DFT results

ZnGeN$_2$ (#160), at 3 GPa by PET-OMAD-S+D3(BJ) (machine-learned potential) (remark: without LO-TO splitting) -> highest-frequency Γ mode without LO–TO splitting 792 1/cm; vs observed: ZnGeN2 (Pna21) at ambient pressure: highest zone-centre phonon 785.9 cm⁻¹ (single crystal, polarized micro-Raman)
NbWO$_5$ (#47) by SevenNet-0 (machine-learned potential) (remark: without LO-TO splitting) -> highest-frequency Γ mode without LO–TO splitting 650 1/cm